Simulation summary

EAM (force field) run on hexagonal Mg2Ni in P6222, -1% biaxial strain in the (11-20) plane (remark: doubtful: it relaxed to a cell whose proportions differ from the given one's by over 8%) finished: mean atomic volume = 19.0 Å³/atom [experiment: unstrained Mg2Ni (P6222): volume 17.17 Å³/atom (diffraction)]
Stillinger-Weber (force field) run on CdZn2S3 in P63mc finished: mean atomic volume = 21.4 Å³/atom
PBE run on nickel monosilicide (NiSi) in Cmmm finished: DOS within ~0.4 eV of EF = 0.333 states/eV per atom
r2SCAN run on TlBiSe2 in R-3m, at 1.5 GPa finished: hole effective mass (harmonic mean over directions) = 0.129 mₑ, temperature of fusion (T_fus) = 1132 K [experiment: TlBiSe2 (R-3m) at ambient pressure: melting point 993 K]
HSE06@PBE run on AlBN2 in P3m1, ε_biax = +3% in the (0001) plane finished: computed minimum direct energy gap = 5.561 eV
PBEsol run on tin monosulfide (SnS), isolated sheet (remark: without LO-TO splitting) finished: highest-frequency Γ mode without LO–TO splitting = 297 cm^-1
MACE-MPA-0 (machine-learned potential) run on In2GaAlO6 in R3, uniaxial strain ε = -2.4% along [1-100] finished: strain energy = 4.873 meV atom⁻¹, uniaxial tensile stress (negative in compression) = -5.953 GPa
LDA run on ScAlTe2H2 in Pmm2 finished: mean atomic volume = 16.7 Å³/atom